At the r2SCAN level, Hf2TiPtN (space group P4/mmm, no. 123) shows a minimum Ti–N interatomic distance of 2.05 Å, a minimum Hf–N interatomic distance of 2.18 Å and a minimum Hf–Pt interatomic distance of 2.99 Å.
According to HSE06, NbON (space group P1, no. 1) has a theoretical smallest direct gap of 2.75 eV and a theoretical band gap with SOC of 2.60 eV. As measured, NbON (P21/c) has a band gap of 2.1 eV (film) and an optical gap of 2.1 eV (at an unstated temperature, on a film).
According to HSE06, Na3AlV2O8 (space group P-3m1, no. 164) has a theoretical band-gap energy of 4.8 eV.
At the r2SCAN+rVV10 level, Ga2SbP (space group P-4m2) shows a Ga 4s PDOS per atom integrated over occupied states of 1.1, a DOS-weighted average of E − E_VBM over occupied Ga 4s states of -7.34 eV, a Ga 4p PDOS per atom integrated over occupied states of 2.0, a Sb 5s PDOS per atom integrated over occupied states of 1.4, a DOS-weighted average of E − E_VBM over occupied Sb 5s states of -9.62 eV and a Sb 5p PDOS per atom integrated over occupied states of 3.4.
According to r2SCAN+rVV10, FrLiTe (space group P4/nmm) has a me* (DOS) of 0.25 mₑ, an effective DOS Nc (T = 300 K) of 3.1e+18 cm⁻³, a ΔE to next CB of 0.02 eV, a valence-band hole effective mass of 1.1 mₑ, an effective hole mass for density of states calculations of 2.1 mₑ and a hole effective density of states (Nv) at 300 K of 7.5e+19 cm⁻³.
At the r2SCAN+rVV10 level, Rb2NaTlP2 (space group Ibam, no. 72) shows a minimum Tl–P interatomic distance of 2.71 Å, a minimum Na–P interatomic distance of 2.93 Å and a minimum Rb–P interatomic distance of 3.46 Å.
At the r2SCAN level, Mo2Ni6Ir (space group Fmmm, no. 69) shows a Mo 4d PDOS per atom integrated over occupied states of 5.3, a band center ε_4d − EF of occupied Mo states of -3.40 eV, a Ni 3d PDOS per atom integrated over occupied states of 8.8, a band center ε_3d − EF of occupied Ni states of -2.08 eV, an Ir 5d PDOS per atom integrated over occupied states of 7.9 and a band center ε_5d − EF of occupied Ir states of -4.10 eV.
According to r2SCAN, LaMgIn5 (space group P4/mmm) has a bulk elastic modulus of 47 GPa.